DFT results

| Compound | Space group | System | Method | Remark | Result | experiment |
|---|---|---|---|---|---|---|
| tetragonal LaRu2Zn2C | P4/mmm | - | vdW-DF-cx | - | B_0 166 GPa | - |
| orthorhombic CsInTe | Cmcm | - | optB88-vdW | - | DOS within ~0.2 eV of E_F 0.102 states/eV per atom | - |
| tetragonal NbMo2CrN2 | P4mm | - | SevenNet-0 (machine-learned potential) | - | volume 12 Å^3/atom | - |
| ScRhCoSi2 | F222 | - | r2SCAN meta-GGA | - | DOS within ~0.4 eV of E_F 0.454 states/eV per atom; energy relative to the ordered I-4m2 structure -7.072 meV per atom | - |
| rhombohedral BaTa2As2O11 | R-3m | +3% shear strain between [1-100] and [11-20] | r2SCAN meta-GGA | - | calculated VBM–CBM gap 3.2 eV | - |
| tetragonal MnPt7Si2 | I4/mmm | - | SOGGA | - | DOS within ~0.2 eV of E_F 0.443 states/eV per atom; degree of spin polarisation around E_F 10.18 %; largest atomic spin magnetic moment 3.757 μB; E_MCA (positive: easy axis, negative: easy plane) -0.283 meV per atom; magnetocrystalline anisotropy energy per unit volume (positive values favor an easy axis) -3.020 MJ/m³; orbital part of the moment on the most strongly magnetic element 0.028 μB | - |
| orthorhombic Ba2Lu2O5 | Ima2 | -0.75% biaxial strain in the (100) plane | MACE-MPA-0 (machine-learned potential) | - | volume 18 Å^3/atom | - |
| orthorhombic BiN2F5 | Immm | - | rev-vdW-DF2 | - | B_0 15 GPa | - |
| rock-salt NbC | - | - | r2SCAN meta-GGA | - | volume 11 Å^3/atom | volume = 11.16 Å³/atom (diffraction) |
| trigonal Zr2NbSe2Te4 | P3m1 | - | rev-vdW-DF2 | - | heat of formation -0.9 eV atom⁻¹ | - |
| orthorhombic ordered Cd0.4Mg0.6S0.6Se0.4 | Imm2 | - | RS-DDH | - | calculated VBM–CBM gap 3.3 eV | - |
| tetragonal ordered Ca2Cu4Sn0.5Ge0.5As3 | I-42m | - | PET-OMAD-S (machine-learned potential) | - | c44 30.33 GPa; Poisson's ratio (Voigt–Reuss–Hill average) 0.326; longitudinal wave velocity of the polycrystalline aggregate 4.481 km/s; transverse elastic wave velocity in the polycrystal 2.276 km/s; elastic Debye temperature θ_D 292.3 K | - |
| Sc5PAs4 | Immm | - | HSE06 hybrid DFT | - | calculated VBM–CBM gap 0.0 eV | - |
| monoclinic ordered K1.5Rb1.5H2F | C2 | - | HSE12s | - | calculated VBM–CBM gap 4.6 eV | - |
| Cd3HgS4 | R3m | - | Stillinger-Weber (force field) | - | volume 25 Å^3/atom | - |
| hexagonal MnPdP | P-62m | - | r2SCAN meta-GGA | not the ground state | heat of formation -0.5 eV atom⁻¹ | - |